Computed values

r²SCAN run on CoTiRhSe4 [Cm], (010) surface, 7.0 Å film finished: calculated band gap = 0.22 eV
LDA+SOC run on Co3Ni [Pm-3m, No. 221] finished: magnetic moment = 1.34 μB/atom
MS1 run on Sc4As3Se [Cmmm], I substituting for Se, 1 in 4 (remark: doubtful: it includes the strain energy of another functional's geometry) finished: substitution energy = 2.36 eV
HSE run on Fe2AlB2 [P4/mbm, No. 127], point defect Pb_Al, 1 in every 6 substituted finished: density of states within about 0.4 eV of the Fermi level = 0.133 states/eV per atom, spin polarisation near the Fermi level = 22.42 %, net spin moment of the cell = 19.01 μB, largest spin moment on one atom = 1.841 μB
r2SCAN+D3(BJ)-ATM run on In3GaP2As2 [R3m, No. 160], point defect Se_P (site 1 of 4), 1 in every 12 substituted finished: substitution energy = 0.23 eV
HSE run on Ruddlesden-Popper Sr2TiO4, (100) slab, 3.9 Å thick finished: calculated band gap = 4.00 eV [experiment: bulk Sr2TiO4 (I4/mmm): band gap = 3.52 eV (powder, 295 K, diffuse reflectance)]
HSE12s+SOC run on ThCuPO [P4/nmm, No. 129] finished: calculated band gap = 0.00 eV
GGA-PBEsol run on MnB4 [Pnnm, No. 58] finished: longitudinal speed of sound in a polycrystal = 11.64 km/s, transverse speed of sound in a polycrystal = 7.398 km/s, elastic Debye temperature = 1260 K [experiment: MnB4 (monoclinic, P21/c): Debye temperature = 1095 K (calorimetric, thermal-relaxation calorimetry)]
DFT-LDA run on InAl2As3 [Cc, No. 9], point defect Ti_Al (site 1 of 2), 1 in every 12 substituted (remark: doubtful: it includes the strain energy of another functional's geometry) finished: substitution energy = 1.10 eV
PET-OMAD-S (machine-learned potential) run on CaLa2Pd [Pnma, No. 62] finished: shear modulus (Hill average) = 13.61 GPa, Young's modulus (Hill average) = 35.55 GPa, Poisson's ratio (Hill average) = 0.306, longitudinal speed of sound in a polycrystal = 2.869 km/s, transverse speed of sound in a polycrystal = 1.517 km/s, elastic Debye temperature = 162.9 K
DFT-LDA run on Y2FeAl6 [Fm-3m] (remark: doubtful) finished: magnetic moment = 0.00 μB/atom
OFR2 run on Pd6InSn [P-6m2, No. 187] (remark: doubtful: it includes the strain energy of another functional's geometry) finished: formation energy = -0.46 eV/atom
HLE17 run on Sr3PSb [Pmmn, No. 59] finished: electron effective mass = 0.64 m_e
r²SCAN run on Ni2ZnAl2 [P4/mbm, No. 127] finished: density of states within about 0.4 eV of the Fermi level = 0.239 states/eV per atom
HSE06+D3 run on Hf3ZrS8 [R-3m, No. 166], atomically thin sheet, 2 layers thick finished: electron affinity = 5.07 eV
r2SCAN0 run on tetradymite-type Bi2Te2Se, point defect Sc_Bi, 1 in every 14 substituted finished: calculated widest gap near the Fermi level = 1.852 eV, calculated gap between filled and empty levels = 1.852 eV [experiment: undoped Bi2Te2Se (R-3m): band gap = 0.3 eV]